{"formula": "AgKPo", "sg": "P4/nmm", "xc": "rSCAN", "hole effective mass mh* harmonically averaged over directions [m_e]": 0.201}
{"formula": "TiZr₂TaN₄", "sg": "Pmm2", "xc": "r²SCAN+SOC", "electronic density of states near the Fermi level (within about 0.2 eV) [states/eV per atom]": 0.363}
{"formula": "ordered In₀.₂Ga₀.₈P", "sg": "R3m", "case": "ε_[0001] = -2%, uniaxial", "xc": "MACE-MPA-0 (machine-learned potential)", "volume [Å^3/atom]": 21.8}
{"formula": "PbTe₃", "sg": "P4/mmm", "case": "at the lattice parameters of SnTe₃", "xc": "HSE06", "remark": "doubtful", "electronic density of states near the Fermi level (within about 0.2 eV) [states/eV per atom]": 0.322, "Fermi velocity averaged over the Fermi surface [10⁵ m/s]": 12.29}
{"formula": "Bi₂Zr₂ZnMg", "sg": "Imma", "xc": "LDA", "remark": "doubtful: it includes the strain energy of another functional's geometry", "enthalpy of mixing ΔH_mix from the P4/nmm end members MgZrBi and ZnZrBi [meV atom⁻¹]": 15.55}
{"formula": "FrAgF5", "sg": "C2/m", "case": "+2% biaxial strain in the (010) plane", "xc": "r2SCAN", "electronic density of states near the Fermi level (within about 0.2 eV) [states/eV per atom]": 0.074, "strain energy per atom [meV atom⁻¹]": 1.759, "half-trace of the in-plane stress tensor (compression negative) [GPa]": 0.708}
{"formula": "CsAlC2O6", "sg": "R-3", "xc": "SevenNet-0 (machine-learned potential)", "elastic modulus C44 [GPa]": 11.99, "polycrystalline Poisson's ratio ν (Hill average)": 0.260, "longitudinal sound velocity vl (polycrystalline) [km/s]": 4.930, "transverse elastic wave velocity in the polycrystal [km/s]": 2.807, "Debye temperature derived from elastic moduli [K]": 386.9}
{"formula": "Hf5W", "sg": "P4/mmm", "xc": "HISS", "electronic density of states near the Fermi level (within about 0.2 eV) [states/eV per atom]": 1.027, "modulus of rigidity (Hill average) [GPa]": 50.99, "modulus of elasticity (Hill average) [GPa]": 133.7, "elastic modulus C11 [GPa]": 206.1, "elastic modulus C12 [GPa]": 65.24, "elastic modulus C13 [GPa]": 97.76}
{"formula": "antiperovskite Sr3SnO", "sg": "Pm-3m", "case": "+1.6% uniaxial strain along [001], other dimensions held", "xc": "HSE06", "calculated lowest direct bandgap [eV]": 0.166, "strain energy per atom [meV atom⁻¹]": 2.049, "longitudinal stress in uniaxial tension (+) or compression (−) [GPa]": 1.518}
{"formula": "TiLa₂MgO₆", "sg": "C2/m", "case": "ε_[001] = +2.4%, uniaxial", "xc": "r2SCAN", "volume [Å^3/atom]": 12.3, "expt.": "unstrained TiLa2MgO6 (P21/c): volume 12.10 Å³/atom (diffraction)"}
{"formula": "ScGaAl2N4", "sg": "P4mm", "xc": "PBEsol", "remark": "doubtful", "conduction-band effective mass [m_e]": 0.21}
{"formula": "BN (boron nitride)", "sg": "Fmm2", "case": "at 1 gigapascals", "xc": "rev-vdW-DF2", "volume [Å^3/atom]": 8.7, "expt.": "BN (F-43m) at ambient pressure: volume 5.91 Å³/atom (diffraction)"}
{"formula": "ordered Si₁.₅Ge₀.₅C₃", "sg": "Cm", "xc": "RS-DDH", "calculated band gap [eV]": 1.33}
{"formula": "SnSrSeO₆", "sg": "P312", "xc": "SevenNet-0+D3(BJ) (machine-learned potential)", "modulus of rigidity (Hill average) [GPa]": 42.62, "modulus of elasticity (Hill average) [GPa]": 111.6, "elastic modulus C11 [GPa]": 206.4, "elastic modulus C12 [GPa]": 106.2, "elastic modulus C13 [GPa]": 55.16, "elastic modulus C33 [GPa]": 105.6}
{"formula": "TaVIr6Al4", "sg": "I4/mmm", "case": "+2.4% uniaxial strain along [001]", "xc": "rMS-RPBEl", "electronic density of states near the Fermi level (within about 0.4 eV) [states/eV per atom]": 0.373, "strain energy per atom [meV atom⁻¹]": 6.138, "longitudinal stress in uniaxial tension (+) or compression (−) [GPa]": 6.013}
{"formula": "SnCdSeTe", "sg": "P3m1", "xc": "rVV10", "volume [Å^3/atom]": 33.8}
{"formula": "PdPt2Cu", "sg": "P4/mmm", "xc": "PET-OMat-S (machine-learned potential)", "volume [Å^3/atom]": 14.6}
{"formula": "KRh2P2", "sg": "I4/mmm", "xc": "r²SCAN+SOC", "volume [Å^3/atom]": 20.0, "expt.": "volume 19.59 Å³/atom (diffraction)"}
{"formula": "Cu2SnSTe2", "sg": "Cmc21", "xc": "HSE06", "volume [Å^3/atom]": 25.9}
{"formula": "ZrWS3Te", "sg": "P3m1", "xc": "r2SCAN", "remark": "doubtful: it includes the strain energy of another functional's geometry", "E_f [eV per atom]": -0.86}
{"formula": "TiN (titanium nitride)", "xc": "r2SCAN", "electronic density of states near the Fermi level (within about 0.2 eV) [states/eV per atom]": 0.405, "Fermi velocity averaged over the Fermi surface [10⁵ m/s]": 7.306, "free-carrier plasma energy averaged over all directions [eV]": 7.844, "directionally averaged resistivity–mean free path product [10⁻¹⁶ Ω m²]": 6.046, "expt.": "plasma energy 7 eV"}
{"formula": "ZnLi₂GeTe₄", "sg": "I-42m", "xc": "PET-MAD-S 1.6 (machine-learned potential)", "remark": "without LO-TO splitting", "top zone-centre optical mode [1/cm]": 376}
{"formula": "SnNiPdTi", "sg": "F-43m", "xc": "HSE06", "elastic modulus C44 [GPa]": 73.25, "polycrystalline Poisson's ratio ν (Hill average)": 0.413}
{"formula": "Sc3RuAg2", "sg": "P4/mmm", "xc": "PBEsol", "bulk modulus B0 [GPa]": 108}
{"formula": "RbHS (rubidium hydrosulfide)", "sg": "R3m", "case": "at 3 gigapascals", "xc": "PET-OMat-S (machine-learned potential)", "enthalpy with the Cmcm phase taken as zero [meV atom⁻¹]": 6.340}
{"formula": "BiPb₂I", "sg": "R-3m", "xc": "HSE06", "remark": "doubtful: it includes the strain energy of another functional's geometry", "E_f [eV per atom]": -0.27}
{"formula": "GaAlAu₂S₄", "sg": "I-4", "xc": "r²SCAN+D4", "remark": "doubtful: it includes the strain energy of another functional's geometry", "E_f [eV per atom]": -0.63}
{"formula": "NiRu₂", "sg": "I4/mmm", "xc": "r²SCAN+rVV10", "volume [Å^3/atom]": 12.5}
{"formula": "HfNb2O4", "sg": "I41/amd", "xc": "PBEsol", "bulk modulus B0 [GPa]": 257}
{"formula": "Ge₂N₂O", "sg": "Imm2", "case": "(001) in-plane biaxial strain of +1.6%, no out-of-plane cell relaxation", "xc": "r2SCAN", "strain energy per atom [meV atom⁻¹]": 5.110, "half-trace of the in-plane stress tensor (compression negative) [GPa]": 4.065}
{"formula": "Mn₂SiSe₄", "sg": "Cmmm", "xc": "AM05", "electronic density of states near the Fermi level (within about 0.2 eV) [states/eV per atom]": 0.204, "highest spin magnetic moment among all atomic sites [μ_B]": 4.112}
{"formula": "Al₅N₂As₃", "sg": "Imm2", "xc": "PBEsol", "volume [Å^3/atom]": 16.8}